Computed values

| Compound | Space group | System | Method | Remark | Result | measured |
|---|---|---|---|---|---|---|
| CrSiO3 | Pmma, #51 | using the ZnSiO3 cell parameters | SOGGA | - | net magnetization 0.80 μB per atom | - |
| BaAl2TiO6 | R-3 | - | r2SCAN | - | median photon energy of the optical transitions 8.941 eV | - |
| zirconium triselenide (ZrSe3) | P21/m, #11 | - | r²SCAN+D3(BJ) | - | calculated smallest direct gap 0.901 eV | - |
| Zn3N2 | C2/m | - | MACE-MPA-0 (machine-learned potential) | without LO-TO splitting | highest Γ-point phonon frequency 518 cm⁻¹ | - |
| magnesium zinc telluride (MgZn7Te8) | I-42m, #121 | - | r2SCAN | - | volume per atom 29.2 Å³/atom | - |
| mercury nitride (HgN2) | C2/m, #12 | - | PBEsol | - | volume per atom 25.6 Å³/atom | - |
| C5FeO5 | C2/c, #15 | at 2 GPa | rVV10 | doubtful: two programs disagree under rVV10 | electron band mass 4.40 m_0 | - |
| strontium zinc antimonide (SrZn2Sb2) | P-3m1, #164 | +2.4% [1-100] uniaxial strain | r2SCAN | - | cell parameter a 4.587 Å; lattice parameter c 7.690 Å; D_calc 5.556 g/cc; mean NN distance 2.844 Å; shortest center-to-vertex distance in the Zn coordination polyhedron 2.717 Å; first-shell Zn bond distance (max.) 2.785 Å | unstrained SrZn2Sb2 (P-3m1): a = 4.5, c = 7.716 Å (diffraction) |